DFT results

Calculations on PdLi2O2 in P-4m2, #115 with r²SCAN yield a formation energy of -1.4 eV atom⁻¹.
With r²SCAN, we obtain for LiNdO2 in I-4m2 a formation energy of -2.9 eV atom⁻¹.
Calculations on Be4Ca2Ge3B6 in P4/mmm, #123 with GGA-PBE yield a total magnetic moment per atom of 0.0 μB per atom.
Calculations on AgCl in F-43m with r2SCAN+rVV10 yield a total magnetic moment per atom of 0.0 μB per atom.
Calculations on Yb2ZrS4 in C2/m with r²SCAN yield a formation energy of -2.2 eV atom⁻¹.
In experiments on MnGeN2 (Pna21), the band gap is 2.5 eV (powder, diffuse reflectance). With HSE, we obtain for MnGeN2 in Pna2_1, #33 a calculated bandgap of 2.8 eV.
With r²SCAN, we obtain for CoLa5Ge3 in P6_3/mcm, #193 a total magnetic moment per atom of 0.0 μB per atom.
With r²SCAN, we obtain for ZnMn3N antiperovskite a shear modulus of elasticity of 79 GPa and a modulus of elasticity in tension of 198 GPa.